First-principles data

DFT-PBEsol gives Hf4NbCN4 (R3m) a volume of 11.3 Å³/atom.
r2SCAN+D3(BJ) predicts that C₇H₈N₄S (P2₁) (-3% equibiaxial strain in (001)) has a volume of 9.6 Å³/atom. In the lab, unstrained C7H8N4S (P21) shows a volume of 10.49 Å³/atom (296 K, diffraction).
PET-OMat-S (machine-learned potential) gives tetragonal rutile stannic oxide a volume of 12.6 Å³/atom. Experimentally, SnO2 (P42/mnm) has a volume of 11.92 Å³/atom (diffraction).
PET-OMat-S (machine-learned potential) predicts that Ta7Fe (I4/mmm) has a volume of 17.3 Å³/atom.
DFT (LDA) predicts that AlGeP (P3m1) has a volume of 20.9 Å³/atom.
DFT (r2SCAN) predicts that Mn₈O (Fm3̄m) (remark: doubtful: the cell isn't fully relaxed) has a volume of 13.9 Å³/atom.
hybrid DFT (HSE06) predicts that Ag₂LaY₃ (P4/mmm) ([110] axis strained uniaxially by +3.6%) has a volume of 28.7 Å³/atom.
PET-MAD-S 1.6 (machine-learned potential) gives Ta3W2Mo (Cmmm) (-0.5% biaxial strain in the (100) plane) a volume of 16.8 Å³/atom.